| formula | symmetry | system | functional | remark | result | experiment |
|---|---|---|---|---|---|---|
| trigonal W4S7Se | P3m1 | shear strain of +5.4% between the [1-100] and [0001] directions | PBE+D3(BJ) | - | hole mass (harmonic mean over directions) 0.813 m_e; energy relative to the unstrained cell 3.225 meV/atom; shear stress 0.927 GPa | - |
| rhombohedral LaSb5O12 | R-3m | +2.4% biaxial (0001) strain at constant perpendicular cell length | revPBE | - | energy relative to the unstrained cell 10.51 meV/atom; mean in-plane stress, positive in tension 4.327 GPa | - |
| monoclinic ZrHfSiO6 | P2 | uniaxially strained by +4.5% along [010] | PBEsol | - | energy relative to the unstrained cell 5.970 meV/atom; uniaxial stress, positive in tension 2.209 GPa | - |
| zinc-blende CdTe | F-43m | +1.5% shear strain between [110] and [001] | Stillinger-Weber (force field) | - | energy relative to the unstrained cell 0.429 meV/atom; shear stress 0.266 GPa | - |
| orthorhombic CoFeB | Ima2 | (001) in-plane biaxial strain of -1.6% | PBEsol | - | volume 8.4 Å³/atom | - |
| tetragonal CuInSi | I4mm | - | PBEsol | - | calculated band gap 0.00 eV | - |
| monoclinic Pt2Ni2SiGe3 | Pm | (010) in-plane biaxial strain of +1.5% | PBEsol | - | volume 14.6 Å³/atom | - |
| Ru3NiCuAl3 | Amm2 | +1% biaxial strain in the (001) plane | r²SCAN | - | density of states within about 0.2 eV of the Fermi level 0.897 states/eV per atom | - |
| tetragonal Ge2HfTiO6 | P4/mmm | - | r²SCAN | doubtful: it includes the strain energy of another functional's geometry | energy of formation -2.21 eV/atom | - |
| cubic Ag2O3 | Pn-3m | - | r²SCAN | - | volume 12.7 Å³/atom | Ag2O3 (Fdd2): volume = 12.36 Å³/atom (diffraction) |
| tetragonal AuSbS2 | P4mm | - | PBE+D3(BJ) | doubtful | energy of formation -0.07 eV/atom | - |
| monoclinic GeSi3O8 | C2/m | +2% biaxial (010) strain at constant perpendicular cell length | r²SCAN | - | mean electron mass 0.43 m_e | - |
| rhombohedral GeZrO4 | R-3m | - | r²SCAN | - | hole mass (harmonic mean over directions) 0.952 m_e | - |
| TiSe2 | P-3m1 | on the lattice of SnSe2 | LDA (VWN) | - | calculated band gap 0.00 eV | unstrained TiSe2 (1T, normal state (1x1x1), P-3m1): band gap = 0.08 eV (300 K, ARPES) |
| trigonal Ge3S2Se | P-3m1 | - | r²SCAN | - | volume 20.4 Å³/atom | - |
| tetragonal PbY2ZrO6 | I-42m | - | SevenNet-l3i5 (machine-learned potential) | - | volume 15.1 Å³/atom | - |